Computed values

Ba₂LaTaO₆ (space group C2/m), La-site Sr (Sr_La), 1/4 substitution; r2SCAN meta-GGA; calculated maximum gap around the Fermi energy: 4.097 eV; calculated energy gap between occupied and unoccupied states: 0.000 eV
NaNbO3 (space group R3c); DFT-LDA; formation energy per atom: -2.88 eV atom⁻¹ [experiment: NaNbO3 (orthorhombic, Pbcm): formation enthalpy = -1287 kJ/mol (298 K)]
InGaZnO₄ (IGZO) (space group R3m); r2SCAN meta-GGA; cell length a: 3.319 Å; unit cell dimension c: 25.81 Å; mass density: 6.351 g/cm3; avg. NN distance rNN: 1.986 Å; smallest interatomic separation: 1.916 Å [experiment: InGaZnO4 (amorphous): density = 5.9 g/cm³ (film, X-ray reflectivity)]
Rh2O3(II)-type indium(III) oxide(010) slab, 11.1 Å slab; r2SCAN meta-GGA; calculated Eg (direct): 0.699 eV [experiment: bulk In2O3 (cubic bixbyite, Ia-3): band gap = 2.7 eV (single crystal, photoemission)]
FeCo₂ (space group R3m), neutral Co-on-Fe antisite defect (Co_Fe) (6-fold site), 24-atom supercell; GGA-PBEsol; N(E) within ~0.4 eV of EF: 1.131 states/eV per atom; spin polarisation of the electronic states near the Fermi level: -47.29 %; total spin moment per cell: 43.7 Bohr magnetons; maximum spin magnetic moment on a single atom: 2.759 Bohr magnetons
Ru2Co2CuAl5 (space group P4/mmm), (110) surface, 8.4 Å film; HSE06 hybrid DFT; electron work function: 4.83 eV
V₄CP₂N (space group P3̄m1); r2SCAN meta-GGA; N(E) within ~0.4 eV of EF: 0.599 states/eV per atom
InGa₂AlP₄ (space group P3m1), neutral Al monovacancy (V_Al), 32-atom supercell; HSE12s (remark: doubtful); total spin moment per cell: 0.500 Bohr magnetons; maximum spin magnetic moment on a single atom: 0.080 Bohr magnetons
CaMnIrGe₂(100) slab (space group I4̄m2), 4.0 Å slab; HISS; net spin moment: 0.90 μB per atom
RhSn₂ (space group Fm3̄m), Sn-site Sb (Sb_Sn), 1/16 substitution; GGA-PBEsol; energy of substitution: 0.07 eV
Co₃PtAl₄ (space group R3); r2SCAN meta-GGA; formation energy per atom: -0.55 eV atom⁻¹
InGaTe3 (space group P21/c); r2SCAN+rVV10; volume per atom: 33.6 Å3/atom
Hf₄Zr₃C₇ (space group Cm), C-site B (B_C) (site 4 of 7), 1/21 substitution; r2SCAN meta-GGA; N(E) within ~0.4 eV of EF: 0.153 states/eV per atom
CsCrSe₂ (space group R3̄m), neutral Cs monovacancy (V_Cs), 52-atom supercell; PBEsol+DMFT; largest long-lived d-shell local moment in the paramagnetic state: 3.284 Bohr magnetons; largest instantaneous d-electron local moment: 3.480 Bohr magnetons
BaMgZn₂Ga₂(112̄0) slab (space group P3̄m1), 8.8 Å slab; HSE06 hybrid DFT; electron work function: 3.42 eV
HoNiBi(110) slab (space group F4̄3m), 4.5 Å slab; PBEsol+SOC; N(E) within ~0.2 eV of EF: 1.545 states/eV per atom; maximum spin magnetic moment on a single atom: 3.409 Bohr magnetons; largest single-atom μ_orb (magnitude): 3.659 Bohr magnetons
MoReS3Se (space group P2/m); r2SCAN+D3(BJ); cell length a: 5.584 Å; cell parameter along the b axis: 3.165 Å; unit cell dimension c: 12.47 Å; mass density: 6.892 g/cm3; avg. NN distance rNN: 2.398 Å; lattice parameter β (conventional cell): 90.04 °
Na2PdSe2 (space group Cmc21), (100) surface, 7.4 Å film; SCAN+rVV10; CBM depth below vacuum: 3.35 eV
TiTaO₄ (space group P2₁/c), neutral Ta-on-Ti antisite defect (Ta_Ti), 36-atom supercell; r2SCAN+D3(BJ); N(E) within ~0.4 eV of EF: 0.297 states/eV per atom; spin polarisation of the electronic states near the Fermi level: 50.33 %; total spin moment per cell: 6.815 Bohr magnetons; maximum spin magnetic moment on a single atom: 0.766 Bohr magnetons
WSnS₂Te₂ (space group Cm), freestanding sheet, 3-layer-thick film; rVV10 (remark: doubtful); energy of cleavage: 0.49 J/m^2
Co₂NiCuAl₄ (space group Amm2), neutral Cu-on-Ni antisite defect (Cu_Ni), 32-atom supercell; r2SCAN meta-GGA; N(E) within ~0.4 eV of EF: 0.440 states/eV per atom
MgTi₄Rh₅(110) slab (space group P4/mmm), 4.4 Å slab; r2SCAN meta-GGA; N(E) within ~0.2 eV of EF: 0.682 states/eV per atom
BaBiBO₄ (barium bismuth oxyborate) (space group C2/m), (110) surface, 9.5 Å slab; HSE03 (remark: doubtful: it includes the strain energy of another functional's geometry); surface energy γ: 0.63 J/m^2
CaAu₂Zn₅(010) slab (space group Immm), 11.1 Å slab; r2SCAN+SOC; electron work function: 3.93 eV